Simulation summary

* Rb2InBiI6 (space group R-3, rhombohedral): r²SCAN heat of formation -1.16 eV/atom
* CdHg2Zn3Se6 (space group P3m1, trigonal): Stillinger-Weber (force field) bulk modulus B_0 60 GPa
* RbNa2Sc3S6 (space group Cm, monoclinic): HSE06 computed band gap 2.88 eV
* Fe2CoMn2Ni (space group P4mm, tetragonal): MACE-MPA-0 (machine-learned potential) (remark: without LO-TO splitting) highest Γ-point phonon frequency 230 cm⁻¹
* CuAuZnGeSe4 (space group I-4, tetragonal): TPSSh computed E_g^dir 0.441 eV
* CuRh2Zn (space group I-4m2, tetragonal), at the lattice parameters of IrRh2Zn: r²SCAN average DOS within approximately ±0.2 eV of the Fermi level 0.712 states/eV per atom, average band velocity magnitude at E_F 2.608 10⁵ m/s, degree of spin polarisation around E_F -25.75 %, highest spin moment of any atom 0.577 Bohr magnetons, c-axis Drude plasma frequency 2.896 eV, directionally averaged resistivity–mean free path product 15.78 10⁻¹⁶ Ω m²
* Ti6AlIn2N3 (space group C2/m, monoclinic): SevenNet-0 (machine-learned potential) G_VRH 52.56 GPa, VRH Young's modulus 140.5 GPa, highest zone-center phonon frequency of the computed cell 511.7 cm⁻¹, alloy formation enthalpy from the R-3m parent compounds Ti2InN and Ti2AlN -1.321 meV atom⁻¹, isotropic Poisson ratio (VRH) 0.336, aggregate compressional wave velocity V_P 6.093 km s⁻¹
* SrZn2AgGa (space group I4mm): PBEsol computed band gap 0.00 eV
* YZrIn (space group P63/mmc, hexagonal), at the lattice parameters of ScZrIn: WC computed band gap 0.00 eV
* Ir3In2Al (space group P4/mmm, tetragonal), (001) plane strained biaxially by +3.6%: r2SCAN+SOC atomic volume 16.0 A^3/atom
* YSi2 (space group P6/mmm): SCAN+rVV10 average DOS within approximately ±0.2 eV of the Fermi level 0.550 states/eV per atom, average band velocity magnitude at E_F 7.393 10⁵ m/s
* CuAl3Sb2Te2 (space group P-4m2, tetragonal): PET-OMAD-S (machine-learned potential) min. optical phonon freq. at Γ (imag. as negative) 50.76 cm⁻¹
* Li2AgAl3Te6 (space group P31m, trigonal): PET-OMAD-S (machine-learned potential) heat of formation -0.46 eV/atom
* HfTiN2O (space group I4mm, tetragonal), (110) plane strained biaxially by -0.8%: PBEsol (remark: doubtful) static ε_r 24.1
* MgPb2S2Se (space group I4/mmm, tetragonal): PET-OMAD-S (machine-learned potential) (remark: without LO-TO splitting) highest Γ-point phonon frequency 264 cm⁻¹
* zinc-blende ZnS, -2% strain applied along the [001] axis: PET-OMat-S (machine-learned potential) atomic volume 20.1 A^3/atom; vs lab value: unstrained ZnS (F-43m): volume = 20.51 Å³/atom (diffraction)